Within r²SCAN, Ga₂BaO₄ [P2₁] (remark: without LO-TO splitting) is found to have a highest-frequency Γ mode without LO–TO splitting of 795 1/cm. Within r²SCAN, BaY [P63/mmc] (remark: doubtful) is found to have a Fermi-surface average of vF of 2.350 10⁵ m/s. Within LDA, Lu₃MgO [Pm3̄m] is found to have a cell volume per atom of 19.3 Å³ per atom. Within SevenNet-0 (machine-learned potential), MgO₂ [Pa3̄] ((001) in-plane biaxial strain of -1.5%) is found to have a strain energy of 2.832 meV atom⁻¹ and a ⟨σ∥⟩ (tension positive) of -3.157 GPa. SnCdAu₂SeTe₃ [Cm] was studied in GGA-PBEsol (remark: without LO-TO splitting), where its highest-frequency Γ mode without LO–TO splitting equals 189 1/cm. BiLi₂NaCl₆ [R3] was studied in GGA-PBEsol, where its incompressibility equals 23 GPa. Within HSE, ZnK₂GeCl₆ [R3] is found to have a ΔEf of -1.48 eV per atom. In₂ZnTe₄ [I4̄] was studied in GGA-PBEsol (remark: without LO-TO splitting), where its highest-frequency Γ mode without LO–TO splitting equals 182 1/cm. Experimentally, it has a highest zone-centre phonon of 171 cm⁻¹ (far-infrared reflectivity).